Relaxed structures from a DFT study of K on Ge's site in GeSi (F-43m)

They can include metastable forms and reference structures, such as a clean host or a free molecule. Learned potentials proposed many of the starting structures, and made any amorphous part.

A periodic cell (Ge26KSi27, atomic moments summing to 0.4 μB), relaxed in r2SCAN with forces of up to 0.12 eV/Å left:
54
Lattice="-8.3202 0 8.3202 0 8.3202 8.3202 -8.3202 8.3202 0" pbc="T T T"
Ge -2.74 2.774 0.114
Ge -5.433 5.444 0.05
Ge -5.639 8.297 2.657
Ge -5.474 2.747 2.845
Ge -11.033 8.336 2.846
Ge -8.217 5.434 2.875
Si -4.098 4.166 4.211
Si -6.888 6.926 4.182
Si -9.634 9.729 4.207
Ge -8.222 2.748 5.587
Ge -5.499 5.544 5.585
Ge -11.033 5.551 5.586
Ge -13.783 8.327 5.6
Ge -8.271 8.306 5.576
Ge -11.023 11.11 5.597
Si -4.14 6.979 6.944
Si -6.885 4.161 6.969
Si -9.662 6.945 6.967
Si -12.415 9.727 6.981
Si -6.906 9.725 6.952
Si -9.645 12.507 6.982
K -0.874 8.346 7.647
Ge -8.287 5.541 8.346
Ge -11.091 13.865 8.34
Ge -11.052 8.31 8.359
Ge -5.527 8.336 8.35
Ge -13.871 11.043 8.363
Ge -8.274 11.1 8.362
Si -15.376 9.594 9.563
Si -12.443 6.915 9.734
Si -6.909 6.943 9.732
Si -9.677 9.72 9.731
Si -12.497 12.471 9.717
Si -9.661 4.172 9.762
Si -4.12 9.679 9.759
Si -6.853 12.443 9.753
Si -9.818 14.968 10.04
Ge -11.043 5.559 11.146
Ge -8.285 8.337 11.12
Ge -16.573 11.055 11.079
Ge -11.097 11.088 11.091
Ge -13.84 13.884 11.118
Si -12.621 9.706 12.333
Si -9.689 6.985 12.518
Si -6.869 9.675 12.523
Si -15.25 12.502 12.482
Si -12.43 15.23 12.523
Si -9.709 12.383 12.575
Ge -11.249 8.38 13.716
Ge -13.871 11.095 13.849
Ge -16.597 13.913 13.909
Si -10.515 10.575 14.463
Si -12.365 12.378 15.219
Si -15.003 15.114 15.261

A periodic cell (Ge63KSi64, atomic moments summing to 0.5 μB), relaxed in r2SCAN with forces of up to 0.12 eV/Å left:
128
Lattice="-11.0936 0 11.0936 0 11.0936 11.0936 -11.0936 11.0936 0" pbc="T T T"
Ge -2.809 2.799 0.035
Ge -8.271 8.271 0.025
Ge -2.787 0.027 2.8
Ge -2.775 5.529 2.76
Ge -11.018 8.245 2.841
Ge -5.543 8.293 2.762
Si -4.16 4.149 4.152
Si -6.934 6.917 4.155
Si -9.679 9.712 4.178
Si -12.46 12.493 4.166
Ge -5.549 5.529 5.543
Ge -0.012 5.532 5.526
Ge -2.777 8.315 5.54
Ge -11.099 11.078 5.546
Ge -5.631 11.067 5.463
Ge -13.872 13.859 5.547
Ge -8.337 13.857 5.524
Ge -8.327 8.285 5.553
Si -6.939 4.145 6.929
Si -9.725 6.902 6.921
Si -4.161 6.928 6.925
Si -12.485 9.695 6.93
Si -6.947 9.691 6.917
Si -15.258 12.467 6.93
Si -9.714 12.474 6.924
Si -12.486 15.252 6.928
Ge -11.032 2.755 8.3
Ge -8.328 5.527 8.316
Ge -2.776 5.544 8.317
Ge -11.101 8.297 8.308
Ge -5.548 8.312 8.31
Ge -19.381 11.084 8.305
Ge -13.873 11.078 8.315
Ge -8.332 11.076 8.306
Ge -16.644 13.855 8.318
Ge -11.102 13.857 8.311
Ge -5.574 13.859 8.291
Ge -8.341 16.641 8.31
Si -9.699 4.141 9.711
Si -12.493 6.922 9.693
Si -6.947 6.931 9.688
Si -15.26 9.693 9.7
Si -9.72 9.695 9.692
Si -4.179 9.732 9.681
Si -18.031 12.478 9.713
Si -12.486 12.471 9.699
Si -6.954 12.479 9.683
Si -15.258 15.246 9.697
Si -9.717 15.244 9.697
Si -12.471 18.023 9.7
K -0.867 11.189 10.471
Ge -11.109 5.525 11.074
Ge -5.579 5.519 11.069
Ge -13.879 8.297 11.084
Ge -8.337 8.305 11.079
Ge -2.803 8.302 11.067
Ge -16.647 11.075 11.085
Ge -11.103 11.079 11.086
Ge -5.574 11.089 11.078
Ge -19.466 13.8 11.112
Ge -13.876 13.855 11.086
Ge -8.328 13.857 11.085
Ge -11.098 16.627 11.089
Ge -5.564 16.617 11.072
Si -20.902 12.345 12.392
Si -12.47 4.141 12.487
Si -15.268 6.905 12.462
Si -9.722 6.915 12.463
Si -18.021 9.7 12.493
Si -12.496 9.691 12.467
Si -6.952 9.696 12.463
Si -15.267 12.47 12.469
Si -9.715 12.472 12.469
Si -4.178 12.463 12.466
Si -18.063 15.222 12.459
Si -12.485 15.24 12.469
Si -6.935 15.243 12.468
Si -15.297 17.999 12.469
Si -9.686 17.98 12.475
Si -12.683 20.504 12.793
Ge -8.336 5.527 13.849
Ge -19.459 11.099 13.813
Ge -22.149 13.816 13.823
Ge -16.664 13.855 13.847
Ge -13.876 16.636 13.841
Ge -11.102 8.306 13.851
Ge -5.565 8.313 13.852
Ge -13.882 11.076 13.852
Ge -8.332 11.08 13.856
Ge -11.097 13.855 13.86
Ge -5.548 13.852 13.86
Ge -8.312 16.6 13.876
Si -12.494 6.928 15.239
Si -15.27 9.691 15.239
Si -9.72 9.696 15.24
Si -18.084 12.465 15.199
Si -12.497 12.471 15.23
Si -6.941 12.47 15.237
Si -20.822 15.237 15.232
Si -15.272 15.252 15.226
Si -18.046 18.012 15.238
Si -9.716 15.241 15.256
Si -12.492 17.982 15.272
Si -15.271 20.774 15.256
Ge -8.333 8.31 16.628
Ge -11.103 11.089 16.621
Ge -5.553 11.088 16.631
Ge -8.319 13.846 16.632
Ge -13.894 13.853 16.602
Ge -16.65 16.636 16.628
Ge -11.117 16.598 16.644
Ge -13.868 19.399 16.634
Si -15.374 12.478 17.901
Si -12.495 9.718 18.014
Si -9.691 12.449 18.009
Si -12.511 15.193 18.047
Si -18.053 15.255 18.01
Si -20.82 18.013 18.003
Si -15.256 18.012 18.021
Si -18.019 20.772 18.009
Ge -14.005 11.115 19.259
Ge -11.089 8.325 19.402
Ge -13.876 16.626 19.407
Ge -16.643 19.396 19.408
Si -13.292 13.325 19.971
Si -20.639 20.67 20.732
Si -15.265 15.232 20.781
Si -18.022 17.999 20.793

A periodic cell (Ge26KSi27, charge +1), relaxed in HSE06:
54
Lattice="-8.3202 0 8.3202 0 8.3202 8.3202 -8.3202 8.3202 0" pbc="T T T"
Ge -2.736 2.779 0.137
Ge -5.439 5.441 0.083
Ge -5.613 8.273 2.692
Ge -5.491 2.751 2.844
Ge -8.201 5.461 2.845
Ge -2.725 5.551 2.831
Ge -11.059 8.347 2.848
Si -4.111 4.169 4.206
Si -6.888 6.929 4.196
Si -9.643 9.723 4.211
Ge -8.225 2.797 5.579
Ge -5.496 5.544 5.588
Ge -11.041 5.557 5.576
Ge -13.806 8.35 5.588
Ge -8.279 8.303 5.577
Ge -11.046 11.098 5.586
Si -4.146 6.995 6.943
Si -6.913 9.72 6.947
Si -6.885 4.182 6.977
Si -9.673 6.948 6.963
Si -12.424 9.725 6.987
Si -9.662 12.491 6.974
K -0.701 8.352 7.672
Ge -8.295 5.55 8.343
Ge -2.776 5.551 8.307
Ge -5.539 8.334 8.348
Ge -8.293 11.083 8.346
Ge -11.062 8.305 8.356
Ge -13.874 11.053 8.355
Si -12.436 6.918 9.739
Si -6.92 6.949 9.728
Si -15.295 9.651 9.659
Si -9.693 9.721 9.727
Si -6.88 12.423 9.735
Si -12.486 12.485 9.727
Si -9.655 4.187 9.765
Si -4.144 9.687 9.753
Si -9.868 14.94 10.058
Ge -8.296 8.339 11.109
Ge -16.592 11.054 11.085
Ge -11.1 11.084 11.1
Ge -13.856 13.882 11.108
Si -12.602 9.698 12.359
Si -9.695 7 12.508
Si -6.905 9.694 12.515
Si -15.241 12.496 12.481
Si -12.459 15.232 12.515
Si -9.717 12.421 12.551
Ge -11.216 8.388 13.752
Ge -8.323 5.563 13.875
Ge -13.869 11.083 13.852
Si -10.458 10.55 14.532
Si -14.925 14.973 15.14
Si -12.35 12.375 15.2

A periodic cell (Ge26KSi27, net moment 1 μB), relaxed in HSE06:
54
Lattice="-8.3202 0 8.3202 0 8.3202 8.3202 -8.3202 8.3202 0" pbc="T T T"
Ge -2.708 0.298 2.703
Ge -5.553 2.907 2.75
Ge -8.372 5.479 2.949
Si -4.147 4.28 4.148
Si -6.949 7.025 4.123
Si -9.647 9.857 4.191
Ge -5.292 0.037 5.298
Ge -5.53 5.661 5.528
Ge -8.33 8.368 5.542
Ge -8.221 2.688 5.646
Ge -2.747 2.911 5.553
Ge -11.034 5.487 5.591
Si -6.892 4.24 6.896
Si -9.699 6.97 6.927
Si -4.123 7.024 6.948
Si -12.424 9.747 6.869
Si -6.935 9.755 6.932
Si -9.679 12.581 6.984
Ge -5.642 2.682 8.221
Ge -11.006 2.828 8.307
Ge -13.825 5.584 8.292
Ge -8.303 5.583 8.307
Ge -11.086 8.357 8.301
Ge -5.545 8.367 8.325
Ge -8.327 11.124 8.328
Ge -2.951 5.473 8.373
K -8.54 15.354 8.517
Si -15.572 9.688 9.405
Si -4.198 9.854 9.645
Si -9.733 4.285 9.73
Si -12.524 7.04 9.695
Si -6.922 6.969 9.7
Si -9.707 9.734 9.713
Si -12.607 12.313 9.682
Si -6.984 12.577 9.685
Si -10.482 14.726 10.485
Ge -8.308 2.831 11.002
Ge -5.583 5.487 11.034
Ge -14.012 8.466 10.959
Ge -11.103 5.695 11.104
Ge -8.294 8.356 11.09
Ge -11.116 11.063 11.124
Si -12.223 15.047 12.225
Si -6.867 9.746 12.433
Si -9.693 7.04 12.525
Si -12.491 9.652 12.493
Si -15.257 12.467 12.462
Si -9.676 12.32 12.61
Ge -8.281 5.588 13.824
Ge -13.852 11.096 13.851
Ge -10.958 8.464 14.015
Si -14.875 15.217 14.885
Si -12.468 12.467 15.26
Si -9.406 9.692 15.572

A periodic cell (Ge26KSi27, charge +1, net moment 2 μB), relaxed in HSE06 with forces of up to 0.14 eV/Å left:
54
Lattice="-8.3202 0 8.3202 0 8.3202 8.3202 -8.3202 8.3202 0" pbc="T T T"
Ge -2.761 2.806 0.088
Ge -5.479 5.491 0.065
Ge -5.583 8.293 2.719
Ge -5.491 2.752 2.819
Ge -8.205 5.481 2.847
Ge -2.736 5.547 2.812
Ge -11.053 8.365 2.823
Si -4.114 4.162 4.194
Si -6.888 6.946 4.199
Si -9.648 9.73 4.207
Ge -8.221 2.786 5.538
Ge -11.052 5.52 5.584
Ge -5.502 5.538 5.575
Ge -13.796 8.33 5.571
Ge -8.29 8.306 5.576
Ge -11.048 11.101 5.584
Ge -5.531 11.085 5.554
Si -6.915 9.717 6.946
Si -6.9 4.18 6.966
Si -9.684 6.938 6.954
Si -4.147 6.974 6.95
Si -12.43 9.717 6.963
Si -9.655 12.494 6.963
K -0.706 8.364 7.811
Ge -8.299 5.551 8.337
Ge -11.07 8.304 8.344
Ge -5.546 8.32 8.338
Ge -13.868 11.055 8.325
Ge -8.293 11.084 8.344
Ge -11.105 13.841 8.316
Si -12.446 6.928 9.734
Si -6.917 6.937 9.727
Si -15.253 9.703 9.709
Si -9.688 9.709 9.714
Si -4.146 9.688 9.72
Si -6.884 12.439 9.729
Si -12.499 12.462 9.721
Si -9.655 4.18 9.75
Si -9.914 14.933 10.07
Ge -8.3 8.323 11.102
Ge -16.592 11.075 11.105
Ge -11.083 11.082 11.09
Ge -13.853 13.866 11.106
Si -12.56 9.714 12.393
Si -9.672 6.958 12.503
Si -6.886 9.674 12.488
Si -9.692 12.449 12.509
Si -15.236 12.483 12.491
Si -12.437 15.217 12.5
Ge -11.191 8.337 13.754
Ge -16.596 13.871 13.883
Si -10.361 10.434 14.589
Si -15.013 15.098 15.179
Si -12.446 12.453 15.276

A periodic cell (Ge26KSi27, charge +1), relaxed in HSE06:
54
Lattice="-8.3202 0 8.3202 0 8.3202 8.3202 -8.3202 8.3202 0" pbc="T T T"
Ge -2.742 2.781 0.119
Ge -5.463 5.471 0.091
Ge -5.607 8.286 2.705
Ge -5.489 2.755 2.834
Ge -2.731 5.552 2.82
Ge -11.061 8.341 2.841
Ge -8.209 5.463 2.858
Si -4.111 4.169 4.201
Si -6.891 6.935 4.198
Si -9.645 9.72 4.202
Ge -8.209 2.779 5.587
Ge -11.045 5.549 5.587
Ge -5.498 5.544 5.582
Ge -13.8 8.344 5.582
Ge -8.284 8.307 5.576
Ge -11.048 11.095 5.579
Si -4.148 6.988 6.944
Si -6.915 9.722 6.946
Si -6.881 4.182 6.978
Si -9.671 6.946 6.965
Si -12.426 9.724 6.985
Si -9.665 12.488 6.968
K -0.704 8.345 7.695
Ge -8.293 5.549 8.345
Ge -2.776 5.547 8.307
Ge -5.539 8.335 8.345
Ge -8.294 11.087 8.345
Ge -11.058 8.311 8.352
Ge -13.869 11.057 8.357
Si -12.437 6.931 9.739
Si -6.915 6.947 9.726
Si -15.287 9.654 9.661
Si -9.691 9.723 9.728
Si -4.14 9.687 9.746
Si -6.889 12.431 9.739
Si -12.483 12.483 9.728
Si -9.66 4.183 9.757
Si -9.876 14.93 10.06
Ge -8.293 8.338 11.105
Ge -16.593 11.057 11.08
Ge -11.095 11.088 11.102
Ge -13.854 13.88 11.107
Si -12.585 9.702 12.375
Si -9.692 6.993 12.5
Si -6.895 9.689 12.508
Si -15.24 12.489 12.478
Si -12.451 15.225 12.513
Si -9.714 12.408 12.569
Ge -11.206 8.372 13.757
Ge -8.322 5.562 13.873
Ge -13.864 11.088 13.86
Si -10.45 10.538 14.518
Si -14.933 14.982 15.12
Si -12.384 12.402 15.23

A periodic cell (Ge26KSi27, charge +1), relaxed in DD-RSH-CAM:
54
Lattice="-8.3202 0 8.3202 0 8.3202 8.3202 -8.3202 8.3202 0" pbc="T T T"
Ge -2.739 2.785 0.139
Ge -5.431 5.437 0.075
Ge -5.631 8.249 2.671
Ge -11.049 8.338 2.846
Ge -5.482 2.749 2.852
Ge -8.195 5.439 2.857
Si -4.097 4.166 4.208
Si -6.891 6.919 4.202
Si -9.632 9.724 4.202
Ge -8.216 2.784 5.595
Ge -5.488 5.54 5.587
Ge -11.04 5.565 5.574
Ge -13.799 8.347 5.596
Ge -8.276 8.306 5.577
Ge -11.03 11.098 5.586
Si -4.143 6.994 6.943
Si -6.912 9.726 6.946
Si -6.879 4.184 6.979
Si -9.666 6.947 6.965
Si -12.415 9.728 6.985
Si -9.653 12.499 6.973
K -0.783 8.362 7.686
Ge -8.291 5.549 8.347
Ge -2.771 5.551 8.312
Ge -5.536 8.339 8.344
Ge -8.293 11.085 8.349
Ge -11.052 8.308 8.355
Ge -13.874 11.047 8.353
Si -15.309 9.617 9.621
Si -12.424 6.91 9.733
Si -6.918 6.954 9.727
Si -9.692 9.725 9.732
Si -6.866 12.415 9.736
Si -12.491 12.484 9.722
Si -9.654 4.188 9.768
Si -4.137 9.682 9.756
Si -9.841 14.934 10.055
Ge -8.295 8.343 11.112
Ge -16.583 11.045 11.065
Ge -11.109 11.084 11.098
Ge -13.859 13.881 11.106
Ge -11.036 5.56 11.158
Si -12.627 9.69 12.333
Si -9.691 7.008 12.519
Si -6.896 9.688 12.521
Si -15.255 12.5 12.477
Si -12.461 15.234 12.512
Si -9.722 12.404 12.565
Ge -11.236 8.396 13.736
Ge -13.877 11.085 13.838
Ge -8.307 5.588 13.894
Si -10.477 10.568 14.513
Si -12.352 12.372 15.189
Si -14.957 15.035 15.207

A periodic cell (Ge26KSi27, net moment 1 μB), relaxed in DD-RSH-CAM with forces of up to 0.10 eV/Å left:
54
Lattice="-8.3202 0 8.3202 0 8.3202 8.3202 -8.3202 8.3202 0" pbc="T T T"
Ge -2.703 0.301 2.698
Ge -5.554 2.91 2.748
Ge -8.371 5.478 2.953
Si -4.147 4.282 4.148
Si -6.945 7.03 4.117
Si -9.643 9.861 4.192
Ge -5.284 0.042 5.291
Ge -5.53 5.666 5.528
Ge -8.329 8.367 5.541
Ge -2.745 2.914 5.554
Ge -11.035 5.486 5.592
Ge -8.225 2.678 5.657
Si -6.89 4.24 6.894
Si -9.699 6.97 6.927
Si -4.117 7.029 6.943
Si -12.423 9.75 6.87
Si -6.934 9.756 6.931
Si -9.677 12.586 6.987
Ge -5.653 2.672 8.224
Ge -10.998 2.823 8.3
Ge -13.827 5.59 8.293
Ge -8.304 5.58 8.307
Ge -11.086 8.358 8.302
Ge -5.544 8.365 8.324
Ge -8.327 11.123 8.328
Ge -2.955 5.473 8.371
K -8.542 15.345 8.519
Si -15.587 9.668 9.394
Si -4.198 9.857 9.64
Si -9.734 4.283 9.731
Si -12.528 7.046 9.699
Si -6.923 6.969 9.7
Si -9.708 9.735 9.714
Si -12.611 12.307 9.68
Si -6.987 12.582 9.683
Si -10.483 14.72 10.486
Ge -8.301 2.825 10.994
Ge -5.583 5.486 11.035
Ge -14.018 8.479 10.953
Ge -11.103 5.699 11.104
Ge -8.295 8.357 11.091
Ge -11.119 11.062 11.127
Si -12.222 15.052 12.225
Si -6.867 9.748 12.433
Si -9.697 7.046 12.529
Si -12.49 9.643 12.492
Si -15.26 12.466 12.464
Si -9.674 12.314 12.614
Ge -8.283 5.594 13.825
Ge -13.849 11.094 13.848
Ge -10.952 8.477 14.021
Si -14.875 15.225 14.885
Si -12.47 12.466 15.263
Si -9.395 9.672 15.588

A periodic cell (Ge26KSi27, charge +1, net moment 2 μB), relaxed in DD-RSH-CAM with forces of up to 0.11 eV/Å left:
54
Lattice="-8.3202 0 8.3202 0 8.3202 8.3202 -8.3202 8.3202 0" pbc="T T T"
Ge -2.75 2.786 0.124
Ge -5.445 5.467 0.066
Ge -5.609 8.28 2.687
Ge -5.491 2.746 2.846
Ge -8.191 5.476 2.839
Ge -2.727 5.557 2.829
Ge -11.043 8.357 2.837
Si -4.103 4.161 4.206
Si -6.887 6.941 4.199
Si -9.639 9.733 4.207
Ge -8.24 2.783 5.563
Ge -11.036 5.53 5.57
Ge -5.503 5.536 5.578
Ge -13.794 8.337 5.589
Ge -8.285 8.307 5.576
Ge -11.034 11.102 5.593
Si -6.913 9.722 6.944
Si -6.898 4.175 6.972
Si -9.675 6.937 6.957
Si -4.149 6.972 6.952
Si -12.422 9.724 6.974
Si -9.65 12.501 6.972
K -0.768 8.351 7.737
Ge -8.294 5.549 8.342
Ge -11.056 8.309 8.345
Ge -5.545 8.328 8.339
Ge -13.876 11.046 8.337
Ge -8.288 11.087 8.348
Ge -11.098 13.85 8.329
Si -15.299 9.645 9.644
Si -12.428 6.923 9.732
Si -6.915 6.941 9.729
Si -9.687 9.717 9.723
Si -4.149 9.677 9.746
Si -6.863 12.425 9.733
Si -12.503 12.463 9.712
Si -9.653 4.188 9.762
Si -9.872 14.961 10.05
Ge -8.299 8.33 11.105
Ge -16.587 11.058 11.083
Ge -11.091 11.091 11.092
Ge -13.852 13.87 11.108
Si -12.593 9.712 12.355
Si -9.674 6.979 12.518
Si -6.899 9.671 12.513
Si -9.677 12.446 12.502
Si -15.25 12.492 12.482
Si -12.441 15.224 12.507
Ge -11.23 8.355 13.738
Ge -13.864 11.088 13.854
Ge -16.594 13.896 13.903
Si -10.426 10.478 14.572
Si -12.407 12.415 15.242
Si -14.994 15.102 15.218

A periodic cell (Ge26KSi27, charge +1), relaxed in DD-RSH-CAM with forces of up to 0.11 eV/Å left:
54
Lattice="-8.3202 0 8.3202 0 8.3202 8.3202 -8.3202 8.3202 0" pbc="T T T"
Ge -2.73 2.771 0.134
Ge -5.43 5.449 0.09
Ge -5.618 8.284 2.689
Ge -5.489 2.751 2.844
Ge -8.185 5.466 2.846
Ge -11.058 8.348 2.849
Si -4.106 4.168 4.204
Si -6.886 6.939 4.201
Si -9.636 9.725 4.207
Ge -8.226 2.782 5.591
Ge -5.497 5.543 5.584
Ge -11.044 5.556 5.572
Ge -8.279 8.308 5.582
Ge -13.803 8.357 5.585
Ge -11.044 11.096 5.585
Si -4.147 6.989 6.942
Si -6.91 9.728 6.947
Si -6.882 4.18 6.974
Si -9.671 6.943 6.96
Si -12.423 9.726 6.99
Si -9.662 12.49 6.973
K -0.729 8.314 7.68
Ge -8.295 5.547 8.343
Ge -2.777 5.549 8.305
Ge -5.537 8.336 8.346
Ge -8.295 11.085 8.347
Ge -11.053 8.309 8.352
Ge -13.879 11.051 8.358
Si -15.316 9.627 9.628
Si -12.429 6.93 9.742
Si -6.92 6.948 9.724
Si -9.694 9.726 9.732
Si -6.874 12.421 9.732
Si -12.492 12.482 9.727
Si -9.659 4.185 9.767
Si -4.14 9.687 9.754
Si -9.874 14.922 10.068
Ge -11.045 5.558 11.149
Ge -8.294 8.339 11.107
Ge -16.588 11.049 11.071
Ge -11.098 11.094 11.105
Ge -13.861 13.882 11.107
Si -12.597 9.705 12.366
Si -9.695 7 12.51
Si -6.903 9.696 12.514
Si -9.704 12.429 12.548
Si -15.249 12.495 12.478
Si -12.463 15.231 12.512
Ge -11.216 8.384 13.756
Ge -8.327 5.572 13.881
Ge -13.87 11.095 13.853
Si -10.46 10.54 14.528
Si -14.922 14.981 15.15
Si -12.357 12.386 15.208

A periodic cell (Ge26KSi27, atomic moments summing to 0.5 μB), relaxed in r2SCAN with forces of up to 0.11 eV/Å left:
54
Lattice="-8.3202 0 8.3202 0 8.3202 8.3202 -8.3202 8.3202 0" pbc="T T T"
Ge -5.615 5.599 0.069
Ge -5.624 8.266 2.697
Ge -5.425 2.751 2.79
Ge -11.024 8.288 2.808
Ge -8.252 5.328 2.979
Si -4.061 4.159 4.18
Si -6.899 6.888 4.191
Si -9.615 9.702 4.151
Ge -8.081 2.706 5.618
Ge -5.447 5.544 5.569
Ge -11.108 5.562 5.618
Ge -13.784 8.297 5.602
Ge -8.274 8.293 5.558
Ge -10.986 11.092 5.554
Si -4.091 6.971 6.945
Si -12.39 9.721 6.939
Si -6.894 9.713 6.925
Si -9.618 12.497 6.946
Si -6.82 4.18 6.979
Si -9.665 6.931 6.954
K -1.12 8.541 8.058
Ge -11.164 2.916 8.298
Ge -8.268 5.541 8.326
Ge -11.049 8.306 8.341
Ge -5.506 8.33 8.322
Ge -13.812 11.042 8.347
Ge -8.268 11.082 8.339
Ge -11.051 13.833 8.329
Si -15.27 9.582 9.552
Si -9.66 4.158 9.705
Si -12.445 6.921 9.725
Si -6.887 6.941 9.713
Si -9.663 9.701 9.711
Si -4.069 9.686 9.687
Si -12.465 12.478 9.711
Si -6.888 12.432 9.765
Si -9.775 14.842 10.094
Ge -16.559 11.031 11.013
Ge -11.025 5.556 11.105
Ge -8.261 8.336 11.108
Ge -11.108 11.043 11.063
Ge -13.842 13.862 11.105
Si -12.6 9.682 12.357
Si -9.659 6.965 12.494
Si -6.798 9.667 12.48
Si -15.273 12.49 12.462
Si -12.446 15.236 12.498
Si -9.875 12.188 12.778
Ge -11.175 8.364 13.719
Ge -13.866 11.109 13.837
Ge -16.564 13.944 13.922
Si -10.372 10.523 14.452
Si -12.594 12.569 15.283
Si -15.227 15.37 15.357
